How well do first-principles methods describe BaNi2(AsO4)2 (R-3)?

Volume
- calculated, CHGNet 0.3.0 (machine-learned potential): 13.6 Å³/atom
- calculated, r2SCAN: 12.89 Å³/atom
- calculated, PBE: 13.47 Å³/atom
- calculated, PBEsol: 12.72 Å³/atom
- calculated, PBE+U: 13.44 Å³/atom
- calculated, r2SCAN+U+rVV10: 12.62 Å³/atom
- calculated, r2SCAN+U: 12.94 Å³/atom
- experiment: 12.82 Å³/atom (diffraction)

Lattice constant a
- calculated, r2SCAN: 4.947 Å
- calculated, PBE+U: 5.021 Å
- calculated, PBEsol: 4.934 Å
- calculated, HSE06: 4.95 Å
- experiment: 4.94 Å (4.2 K)
- experiment: 4.945 Å (diffraction)

Néel temperature
- calculated, r2SCAN+U: 13 K
- experiment: 18.5 K
- experiment: 19.2 K (specific heat)
- experiment: 18.7 K (elastic neutron scattering)
- experiment: 19 K (give or take 2, from the magnetic susceptibility)

Lattice constant c
- calculated, r2SCAN: 23.72 Å
- calculated, PBE+U: 24.01 Å
- calculated, PBEsol: 23.53 Å
- calculated, HSE06: 24.17 Å
- experiment: 23.43 Å (rhombohedral honeycomb layered, hexagonal setting)
- experiment: 23.61 Å (diffraction)